Calculated properties

SCAN gives B2 TlBr a C33 of 45.5 GPa, a C44 of 8.6 GPa and a C66 of 8.6 GPa. In the lab, TlBr (Pm-3m) shows a C44 of 7.57 GPa (cubic, single crystal, 298 K).
rVV10 predicts that rhombohedral CsGeCl₃ (R3m) has a computed E_g^dir of 1.29 eV.
r2SCAN+D4 predicts that tetragonal AgGaS₂ has a G_iso of 19.2 GPa, an effective isotropic Young modulus Y of 52.9 GPa, an isotropic Poisson's ratio of 0.376, a C11 of 93.0 GPa, a C12 of 63.5 GPa and a C13 of 62.4 GPa. As measured, it has a shear modulus of 19 GPa, a Young's modulus of 52 GPa, a Poisson's ratio of 0.37, a C11 of 87.9 GPa (chalcopyrite, Brillouin scattering), a C12 of 58.4 GPa (tetragonal, single crystal, 298 K) and a C13 of 59.6 GPa (average of published measurements).
HSEsol gives skutterudite CeOs₄P₁₂ an a-axis length of 8.009 angstrom. Experiment gives it a = 8.075 Å (skutterudite).